First-principles data

compound, space group, system, method, remark, result, experiment
In3Ga3As5Sb, "Pm, #6", -, SevenNet-0 (machine-learned potential), -, frequency of the lowest Γ-point optical mode (negative values denote imaginary frequencies) 42.25 cm^-1, -
ZnAuAg2, "Pmm2, #25", -, DFT-LDA, doubtful, average Fermi velocity 10.28 10⁵ m/s, -
CrSe2, -, isolated sheet, GGA-PBE, -, average distance from each atom to its closest neighbor 2.489 Å; vertical height h between the lowest and highest atoms 2.984 Å; unit-cell edge length a 3.452 Å; mean bond length between the Cr site and its 6 nearest neighbours 2.489 Å, -
RuWTi2O8, "Cm, #8", -, r²SCAN, -, cell volume per atom 12.1 Å³/atom, -
TaVN2, P-6, at 1.5 GPa, GGA-PBE, -, unit-cell edge length a 5.076 Å; lattice constant c 5.633 Å; calculated density 10.30 g/cm^3; average distance from each atom to its closest neighbor 2.015 Å; shortest V–neighbor distance in the first coordination shell 1.928 Å; maximum first-shell bond length around vanadium 2.086 Å, -
CsKSnCl6, P42/mmc, -, GGA-PBEsol, -, energy difference ΔE with respect to the F-43m ordered configuration -1.044 meV per atom, -
Zn6SeS2Te3, "P31m, #157", ε_biax = -1.6% in the (0001) plane, GGA-PBEsol, -, ΔE vs. the undeformed cell 4.662 meV per atom; ⟨σ∥⟩ (tension positive) -1.995 GPa, -
AlN, "P63/mmc, #194", +1.5% [11-20] uniaxial strain, GGA-PBE, -, cell volume per atom 8.7 Å³/atom, unstrained AlN (P63mc): volume = 10.43 Å³/atom (diffraction)
VWO5, "I4mm, #107", -, GGA-PBEsol, -, calculated density 4.525 g/cm^3; average distance from each atom to its closest neighbor 1.813 Å; unit-cell edge length a 5.087 Å; lattice constant c 8.928 Å; mean bond length between the V site and its 5 nearest neighbours 1.817 Å, -
2H-WS2, -, -1.5% [11-20] uniaxial strain, rVV10, doubtful, conduction-band effective mass 0.54 m0, -
FeCo7, Cmm2, +2% uniaxial strain along [010], MACE-MPA-0 (machine-learned potential), -, ΔE vs. the undeformed cell 4.059 meV per atom; uniaxial stress (tension positive) 5.803 GPa, -
GeTaNbO6, P42nm, -, PET-OMat-S (machine-learned potential), -, cell volume per atom 12.8 Å³/atom, -
NbPt3, "Pm-3m, #221", -, r²SCAN, without LO-TO splitting, highest-frequency Γ mode without LO–TO splitting 165 cm^-1, -
rock-salt NdO, -, -, HSE, -, max. atomic spin moment ms 3.106 μB, -
Ru2ClBr5, "Amm2, #38", -, GGA-PBE, -, density of states within about 0.2 eV of the Fermi energy 0.725 states/eV per atom, -
NbOBrI, -, isolated sheet, HSE, -, calculated direct band gap 1.992 eV, -
SrZn2As2, "P4/nmm, #129", -, GGA-PBEsol, -, cell volume per atom 20.7 Å³/atom, -
ZnCdCu4Si2Se8, "Pm, #6", -, GGA-PBE, -, conduction-band effective mass 0.08 m0, -
Hg2HfZrSi2, "P-3m1, #164", -, GGA-PBE, -, E_f 0.04 eV atom⁻¹, -
FePd, "Pm-3m, #221", -, rSCAN, not the ground state, density of states within about 0.2 eV of the Fermi energy 1.078 states/eV per atom; average Fermi velocity 3.672 10⁵ m/s; spin polarization P close to the Fermi level -72.71 %; max. atomic spin moment ms 3.428 μB, "FePd (CuAu type, P4/mmm): ordered moment = 2.9 μB (for Fe, ordered state)"
PtInSn, "F-43m, #216", -, r²SCAN, -, density of states within about 0.2 eV of the Fermi energy 0.304 states/eV per atom; average Fermi velocity 11.04 10⁵ m/s, -
Ga2Al2Sb3P, "P3m1, #156", ε_biax = +3% in the (0001) plane, PET-OMat-S (machine-learned potential), -, cell volume per atom 28.9 Å³/atom, -
ScAlN2, "P4/mmm, #123", -, GGA-PBE, -, mh* (harmonic average over directions) 0.293 m0, -
InNa3O2, "Pmmm, #47", -, DFT-LDA, -, E_f -1.08 eV atom⁻¹, -
fluorite-type LuH2, -, -, r²SCAN, -, density of states within about 0.2 eV of the Fermi energy 0.180 states/eV per atom; average Fermi velocity 7.737 10⁵ m/s, -
WAg, "Cmmm, #65", -, RPBE, -, cell volume per atom 17.2 Å³/atom, -
RbPbI3, "Pm-3m, #221", at a pressure of 2 GPa, DFT-LDA, -, cell volume per atom 42.3 Å³/atom, -
paraelectric LiNbO3, R-3c, +1.5% biaxial strain in the (11-20) plane, GGA-PBE, -, ΔE vs. the undeformed cell 4.523 meV per atom; ⟨σ∥⟩ (tension positive) 4.500 GPa, -
VWS2Se2, -, "isolated sheet, at the lattice parameters of NbWS2Se2", GGA-PBEsol, -, density of states within about 0.2 eV of the Fermi energy 0.553 states/eV per atom, -
Ni4InBi, "F-43m, #216", -, WC, -, density of states within about 0.2 eV of the Fermi energy 0.667 states/eV per atom; max. atomic spin moment ms 0.000 μB, -
rock-salt KI, -, -, GGA-PBE, -, compression modulus 11 GPa, "bulk modulus = 11.7 GPa (NaCl structure, 298 K, adiabatic)"
GeSi2O6, C222, -, DFT-LDA, -, calculated direct band gap 4.672 eV, -